Computed values

DFT-PBEsol gives AlO<sub>3</sub>Y (R-3c) (-3.6% [0001] uniaxial strain) a calculated band gap of 4.78 eV.
DFT-PBEsol gives ordered Na<sub>0.5</sub>Li<sub>0.5</sub>WO<sub>2</sub> (C2/m) a calculated band gap of 0.00 eV.
DFT-r2SCAN gives W3MoSe3Te5 (Pm) (+1.6% uniaxial strain along [010], other dimensions held) a calculated band gap of 0.00 eV.
DFT (LDA) gives AsBrNa<sub>4</sub> (I4/mmm) (under biaxial strain of -2% in the (001) plane) a calculated band gap of 0.00 eV.
HSE06@PBE predicts that Al<sub>3</sub>La<sub>2</sub>O<sub>9</sub>Y (Cmmm) has a calculated band gap of 4.95 eV.
vdW-DF-C09 predicts that B2 AgMg (Pm-3m) (at p = 2 GPa) has a calculated band gap of 0.00 eV. Experiment gives AgMg (Pm-3m) at ambient pressure a band gap of 0 eV (metallic, no gap).
DFT-HSE06 gives MgZn3O4 (R-3m) a calculated band gap of 3.16 eV. Measurements on MgZn3O4 (alloy, P63mc) find a band gap of 3.83 eV (film, optical absorption).
vdW-DF-cx gives Co2PI (P-6m2) a calculated band gap of 0.00 eV.
PBE+D3(BJ) gives Mo4Se7Te (Pm) a calculated band gap of 0.65 eV.
HSE06@PBE predicts that ordered ZnSe<sub>0.5</sub>Te<sub>0.5</sub> (Pm) (ε<sub>biax</sub> = -2.25% in the (001) plane, all other strains zero) has a calculated band gap of 2.00 eV. Measurements on unstrained ZnSe0.5Te0.5 (alloy, F-43m) find a band gap of 2.12 eV.
PBE0@PBE predicts that ordered SnSe<sub>1.25</sub>S<sub>0.75</sub> (P3m1) has a calculated band gap of 2.00 eV.
DFT-PBE predicts that La2PbTiO6 (R-3) (+3.6% biaxial strain in the (0001) plane, other dimensions held) has a calculated band gap of 2.19 eV.
DFT-PBEsol gives AuLi<sub>2</sub>P (P6<sub>3</sub>/mmc) (under biaxial strain of +1.2% in the (0001) plane) a calculated band gap of 0.00 eV.
GW (G0W0@PBE) predicts that SSe<sub>3</sub>SnZr (P3m1) (under biaxial strain of +2.4% in the (0001) plane) has a calculated band gap of 1.17 eV.
rVV10 gives AuB<sub>2</sub>C<sub>2</sub>In (P-3m1) a calculated band gap of 0.00 eV.
rev-vdW-DF2 gives AlCdGaS<sub>4</sub> (I-4) a calculated band gap of 2.27 eV.
GW (G0W0@PBE) gives CuAu-ordered GaP<sub>0.5</sub>As<sub>0.5</sub> (P-4m2) a calculated band gap of 1.30 eV. Experimentally, GaP0.5As0.5 (alloy, F-43m) has a band gap of 2.05 eV.
DFT-PBEsol gives a 2D slab of Re<sub>2</sub>S<sub>3</sub>Se<sub>3</sub>W a calculated band gap of 0.25 eV.
DFT-PBE predicts that Al<sub>2</sub>BaHfO<sub>6</sub> (P4/mmm) has a calculated band gap of 2.05 eV.
HSE03 predicts that CsCl-type PbSe has a calculated band gap of 0.00 eV. In experiments on PbSe (cubic, Fm-3m), the band gap is 0.27 eV (300 K).
GW (G0W0@PBE) gives ordered GeS<sub>0.5</sub>Se<sub>0.5</sub> (Pmn2<sub>1</sub>) (under biaxial strain of +2.4% in the (010) plane) a calculated band gap of 1.54 eV. Experimentally, unstrained GeS0.5Se0.5 (alloy, Pnma) has a band gap of 1.38 eV (polarised absorption and photoreflectance).
DFT-PBEsol predicts that L10 NiFe (P4/mmm) (-1.2% biaxial strain in the (001) plane) has a calculated band gap of 0.00 eV.
SCAN predicts that ordered In<sub>0.2</sub>Al<sub>0.8</sub>P (R3m) (-1% [0001] uniaxial strain) has a calculated band gap of 1.43 eV.
DFT-PBEsol gives BaPbO3 (Imma) a calculated band gap of 0.26 eV.